Calculations on KP3Zn4 (R-3m) with r2SCAN yield a volume of 19.9 Å^3/atom. Experimentally, it has a volume of 20.19 Å³/atom (200 K, diffraction). With r2SCAN+rVV10, we obtain for IrRa2 (110) (Fm-3m) a WF of 2.45 eV. Calculations on Li2O4Se (Fddd) with r2SCAN+D4 yield a ΔEf of -1.55 eV per atom. In the lab, Li2O4Se (R-3) shows a formation enthalpy of -1127.7 kJ/mol (single crystal, 298.15 K, solution calorimetry). With VASP (PBEsol with hybrid band edges), we obtain for GaN grown in a hydrogen ambient (10^0 bar, 800 °C, anion share 1) with Mg at a doping level of 10^16.5 cm⁻³ and given a post-growth anneal at 800 °C (remark: hydrogen from H2 or its compound with the anion, whichever gives it the lower chemical potential) an acceptor level EA of 0.529 eV. With our DFT code (r2SCAN), we obtain for GaAs containing 10^17.9 Mg atoms/cm³, grown at 750 °C and anion richness 0.5 (0 = anion-poor, 1 = anion-rich) (remark: an upper limit) a log₁₀ of the charge carried by compensating defects in e per cm³ of 12. With our DFT code (PBE), we obtain for NiSi2 in the type-B orientation on silicon with a substrate doping of 2.5 × 10²⁰ cm⁻³ a W_sep of 2.28 J/m^2, a depth of the Fermi energy within the bands of the slab itself of 0.00 eV and a log₁₀(p-type contact resistivity ρc) of -8.98 Ω cm². With r2SCAN+rVV10, we obtain for the (10-10) surface of AgRhO2 (P63/mmc) (against: TiO2) a semilocal ionisation potential IP = E_vac − EV of 5.16 eV and an electron affinity χ from a semilocal functional of 4.29 eV. Calculations on Ca2H2S3 (R-3m) with r2SCAN yield a density of 2.09 g/cm3.